When β-tantalum oxynitride (P21/c) is calculated with r2SCAN meta-GGA, the B_0 is 292 GPa.
We ran r²SCAN+U on NiIrO4 (Cmmm) and found that its net magnetization is 0.00 μB per atom.
When the (112) scheelite calcium chromate surface (without spin polarization) is calculated with r2SCAN meta-GGA, the γ_surf is 0.52 J/m^2.
When triclinic AgHf14ZrO32 (P1) is calculated with HSE06 hybrid DFT, the computed VBM–CBM gap is 1.67 eV.
When chalcopyrite silver indium telluride is calculated with QSGW with the vertex, the vertex-corrected QSGW band gap is 1.21 eV and the minimum direct band gap from QSGW with vertex corrections is 1.21 eV. Experimentally, it has a band gap of 1.03 eV and a smallest direct gap of 1.12 eV (300 K, absorption).
We ran r2SCAN meta-GGA on orthorhombic La3Pt2Si3 (Cmcm) and found that its D_calc is 7.93 g/cm³, its energy above the lowest-energy combination of other phases is 20 meV/atom, its E_coh is 5.77 eV atom⁻¹ and its DOS at the Fermi level is 0.37 per eV per atom.
When the (11-26) rhombohedral Cs3Tb2Br9 surface (R-3c) is calculated with r²SCAN+rVV10, the γ_surf is 0.21 J/m^2.
We ran r2SCAN meta-GGA on tetragonal Y2MgIr2 (P4/mbm) and found that its average formation energy E_f for a vacancy set is 1.19 eV.